First-principles data

1. WMo3N4 in P-3m1, (0001) in-plane biaxial strain of +1.5%: PET-OMat-S (machine-learned potential) volume per atom 10.3 Å³/atom
2. MgCu2-type LuAl2: r2SCAN meta-GGA volume per atom 19.1 Å³/atom
3. B3AlP2As2 in R3m: DFT (PBE) volume per atom 14.8 Å³/atom
4. GaAlO3 in R32: DFT (PBEsol) volume per atom 9.2 Å³/atom
5. Ag2MnGeTe4 in I-42m: DFT (PBEsol) (remark: not the ground state) volume per atom 24.5 Å³/atom
6. RuAl3 in R-3m: DFT (PBEsol) volume per atom 15.1 Å³/atom
7. FeB4 in Pnnm, at 5 GPa: DFT (PBEsol) volume per atom 6.9 Å³/atom; vs observed: FeB4 (Pnnm) at ambient pressure: volume 7.28 Å³/atom (diffraction)
8. LaPbAlTiO6 in P42/mmc, (001) in-plane biaxial strain of -3%: r2SCAN meta-GGA volume per atom 11.2 Å³/atom